Simulation summary

Experiment gives bulk CdS (wurtzite, P63mc) a band gap of 2.45 eV. PBEsol gives the (11-20) surface of wurtzite CdS (P63mc) (10.3 Å film) a calculated E_g (direct) of 1.720 eV.
Experiment gives In2O3 (cubic bixbyite, Ia-3) a band gap of 2.7 eV (single crystal, photoemission). HSE06@PBE gives corundum-type In2O3 a calculated E_g (direct) of 2.417 eV.
optB86b-vdW gives the scandium indium nitride ScInN2 (R-3m, rhombohedral) a calculated E_g (direct) of 2.609 eV.
As measured, AlN (F-43m) has a smallest direct gap of 5.93 eV (film, spectroscopic ellipsometry). PBE+D4 gives a (001)-oriented surface of aluminum nitride AlN (Fm-3m, cubic) (4.0 Å film) a calculated E_g (direct) of 3.226 eV.
PBE predicts that a (100)-oriented surface of niobium vanadium oxide NbVO5 (Pmn21, orthorhombic) (5.6 Å film) has a calculated E_g (direct) of 2.298 eV.
In experiments on Cs2SnBr2I4 (alloy, Fm-3m), the optical gap is 1.4 eV (film, UV-vis-NIR absorption edge). PBE gives the (110) surface of Cs2SnBr2I4 (Imm2) (13.7 Å film) a calculated E_g (direct) of 0.734 eV.
Experimentally, bulk NaCl (NaCl structure, Fm-3m) has a band gap of 8.6 eV. HSE06@PBE gives a (110)-oriented surface of rock-salt NaCl (8.1 Å film) a calculated E_g (direct) of 5.600 eV.
HSE03 predicts that an ultrathin sheet of indium gallium selenide InGaSe2 (P-3m1, trigonal) (1 layer) has a calculated E_g (direct) of 2.341 eV.
HSE06 gives the hafnium zirconium oxide HfZr3O8 (Immm, orthorhombic) a calculated E_g (direct) of 5.239 eV.
RPBE+D3 predicts that a (110)-oriented surface of sinoite (Si2N2O) (18.8 Å film) has a calculated E_g (direct) of 4.005 eV.
PBE0@PBE gives the (100) surface of InGaAl2N4 (I-4) (6.8 Å film) a calculated E_g (direct) of 2.108 eV.
HSE06@PBE predicts that a sheet of MoSTe (Cm) (1 layer) has a calculated E_g (direct) of 1.770 eV.
HSE06@PBE gives the (110) surface of K2ClBr (P4/mmm) (9.8 Å film) a calculated E_g (direct) of 5.716 eV.
HSE06@PBE gives a (11-20)-oriented surface of magnesium zirconium oxide MgZrO3 (R3c, rhombohedral) (5.3 Å film) a calculated E_g (direct) of 5.798 eV.
PBE0@PBE gives CdZnTe2 (R3m) a calculated E_g (direct) of 2.071 eV.
When bulk Bi2Te3 (R-3m) is measured, the smallest direct gap is 0.18 eV. HSE06@PBE predicts that an ultrathin sheet of bismuth telluride Bi2Te3 (R-3m, rhombohedral) (2 layers) has a calculated E_g (direct) of 0.864 eV.